Computed values

Calculations on Au3InSb2 [No. 139] with DFT-PBEsol yield a volume per atom of 23 Å^3/atom.
With DFT-PBEsol, we obtain for AuCoCuSn [No. 47] a S-wave velocity of the polycrystalline material of 2.021 km/s and a Debye characteristic temperature from elastic data of 277.3 K.
Calculations on zinc-blende scandium nitride [No. 216] with SevenNet-0 (machine-learned potential) yield a VRH shear modulus G of 49.88 GPa, a Young's modulus (Voigt–Reuss–Hill average) of 134.7 GPa, a c11 of 187.8 GPa, a c12 of 130.7 GPa, a c44 of 72.46 GPa and a Poisson's ratio (Voigt–Reuss–Hill average) of 0.350.
With DFT-r2SCAN, we obtain for AgCu2Ir2Nb2Ru [No. 47] (superlattice, 1/1 stacking) an average distance d_avg from Ag to the 12 nearest atoms of 2.753 Å.
With optB88-vdW, we obtain for PbSnSSe [Cm] a calculated E_gap of 0.8 eV.
Calculations on NiPtGe4 [P2/m] (1 + 1 superlattice) with r²SCAN+rVV10 yield a ΔH_f of -0.2 eV/atom.
Calculations on magnesium zirconate (MgZrO3) [No. 161] with DFT-HSE06 yield a ΔH_f of -3.3 eV/atom.
With PET-OMat-S (machine-learned potential), we obtain for TiRhCu2Ni2 [P-4m2] (2 + 2 superlattice) a bulk modulus K of 182 GPa.
With DFT-HSE06, we obtain for AlInSe2 [Pmmm] (3 + 3 superlattice) a density of states within about 0.4 eV of the Fermi energy of 0.208 states/eV per atom.
With DFT (LDA), we obtain for IrNiSc2 [No. 225] a density of states within about 0.4 eV of the Fermi energy of 0.541 states/eV per atom.
Calculations on CsSbS2 [R3m] with AFQMC yield an E_coh per atom of 3.153 eV/atom.
Calculations on CuMnNaSe2 [No. 156] with SCAN yield a magnetic moment of 1.0 μB/atom.
Calculations on AgZr4 [No. 139] with DFT-HSE06 yield a density of states within about 0.4 eV of the Fermi energy of 0.813 states/eV per atom.
Calculations on AlB2 [P6/mmm] with PET-OMAD-S (machine-learned potential) yield a ΔH_f of 0.0 eV/atom. Experimentally, it has a formation enthalpy of -66.94 kJ/mol (298 K).
With r²SCAN+D3(BJ), we obtain for a 2D form of gallium selenide (GaSe) (bilayer, one layer rotated by 180°, Se directly above Se) a calculated minimum direct band gap of 2.114 eV.
Calculations on CoInMgPt [No. 123] (superlattice, 2/2 stacking) with WC yield a density of states within about 0.4 eV of the Fermi energy of 0.732 states/eV per atom.
Calculations on GaInP2 [No. 156] (superlattice, 3/3 stacking) with DFT-PBEsol yield a calculated E_gap of 0.5 eV. When GaInP2 (phase not stated) is measured, the band gap is 1.8 eV.
With DFT-HSE06, we obtain for AgAlPd2 [No. 123] a density of states within about 0.4 eV of the Fermi energy of 0.242 states/eV per atom.
With DFT-PBEsol, we obtain for D023 zirconium trialuminide a density of states within about 0.4 eV of the Fermi energy of 0.271 states/eV per atom.
With DFT (LDA), we obtain for Co5W [No. 65] (remark: doubtful: it includes the strain energy of another functional's geometry) a ΔH_f of 0.0 eV/atom.
With DFT-PBEsol, we obtain for As4GeSnZn2 [No. 7] (superlattice, 2/2 stacking) (remark: doubtful: a label or description may not fit the structure that was computed) a volume per atom of 24 Å^3/atom.
Calculations on PdPtIn3Ga [Pma2] (2 + 2 superlattice) with mBEEF (remark: doubtful) yield a density of states within about 0.4 eV of the Fermi energy of 0.365 states/eV per atom.
Calculations on Cl5KRbTi [No. 25] (superlattice, 2/2 stacking) with DFT-HSE06 yield a maximum local spin moment of 0.885 μ_B.
Calculations on Al2MgY3 [No. 123] with DFT-PBEsol yield a ΔH_f of -0.3 eV/atom.
Calculations on MnNi2Ta [No. 139] with DFT-r2SCAN yield a magnetic moment of 0.7 μB/atom.
Calculations on hexagonal lanthana [No. 164] with MACE-MPA-0 (machine-learned potential) yield a volume per atom of 17 Å^3/atom. When La2O3 (Ia-3) is measured, the volume is 18.62 Å³/atom (diffraction).
Calculations on BaSrCaMgCd2Sb2As2 [Cm] (1 + 1 superlattice) with HLE16 yield a conduction-band effective mass of 0.40 m_0.
Calculations on Cu2Ni3Pt3Rh2Ta2 [No. 160] (superlattice, 2/2 stacking) with r²SCAN+rVV10 yield a density of states within about 0.4 eV of the Fermi energy of 0.892 states/eV per atom.
Calculations on HgSeSn [No. 67] with DFT-PBEsol yield a density of states within about 0.4 eV of the Fermi energy of 0.177 states/eV per atom.
Calculations on Co4NNi4 [No. 25] (superlattice, 2/2 stacking) with DFT-HSE06 yield a calculated E_gap of 0.0 eV.
With r²SCAN+rVV10, we obtain for a 2D form of boron monoselenide (BSe) (180°-twisted bilayer with Se in the hollow position) a conduction band minimum below the vacuum level of 3.0 eV.
Calculations on Rb2MnCl4 [I4/mmm] with DD-r²SCANH (remark: not the ground state) yield a maximum local spin moment of 4.648 μ_B. As measured, Rb2MnCl4 (I4/mmm) has an ordered moment of 4.4 μB (tetragonal, for Mn, 4.2 K).